As measured, SrPt2 (Cu2Mg type (C15), Fd-3m) has a density of 13.65 g/cm³. DFT (PBE) gives SrPt2 (P6/mmm) a density of 10.94 g/cm³, an energy above competing phases of 90 meV/atom, a cohesive energy of 4.99 eV/atom and a states at Fermi level of 0.27 per eV per atom. Quantum ESPRESSO (PBE, equivalent core) predicts that Cl–Si–Si–Cl dimers at +1% strain has a Si 2p shift of the left atom of 0.69 eV and a Si 2p shift of the right atom of 0.69 eV. r2SCAN+rVV10 gives BaCuN (Cmcm) a formation energy of -0.48 eV per atom. DFT (PBE) predicts that the (100) surface of B19 VPt has a work function of 4.82 eV. PET-OMat corrected by r2SCAN, by classical dynamics gives SrUO4 (R-3m) (element: O, temperature: 1200, vacancies: 2) (remark: the mean slope of a curved Arrhenius plot) an activation energy of O's diffusion with 2% of its sites empty, in dynamics under a potential corrected by DFT of 0.52 eV. As measured, NaZnF3 (Pnma) has a volume of 11.72 Å³/atom (293 K, diffraction). DFT (r2SCAN) gives post-perovskite NaZnF3 (Cmcm) a volume of 11.3 Å³ per atom. r2SCAN+rVV10 gives YCoC (P4_2/mmc) a formation energy of -0.37 eV per atom. DFT (PBEsol) gives SrAl6 (P4_2/mnm) a formation energy of -0.10 eV per atom. DFT (r2SCAN) gives Nd4O4Se3 (Amm2) a formation energy of -3.02 eV per atom. learned potential, on a structure that it relaxed and DFT didn't predicts that the (11-20) surface of ZnO (R3m) has an adsorption energy of OH by a learned potential, which relaxed the structure of 1.74 eV. DFT (PBE) predicts that BaGa4 (I4/mmm) has a density of 5.99 g/cm³, an energy above competing phases of -118 meV/atom, a cohesive energy of 2.93 eV/atom and a states at Fermi level of 0.28 per eV per atom. r2SCAN+rVV10 gives TlHg2TaO6 (R-3) a volume of 13.2 Å³ per atom. r2SCAN+rVV10 gives TlBi(AsO4)2 (I-4) a net magnetic moment of 0.00 μB per atom. VASP (PBEsol with hybrid band edges) predicts that SnSe, doped with 10^18.35 cm⁻³ Na, grown at 330 °C with anion share 1 (remark: an upper limit) has a log10 of the compensating charge per cm³ of 12. Experimentally, CuI (F-43m) has a volume of 29.08 Å³/atom (diffraction). HSE06+D3 gives CuI (P-3m1) a volume of 25.3 Å³ per atom. DFT-LDA predicts that RbNaHfF6 (P-1) has a formation energy of -3.62 eV per atom.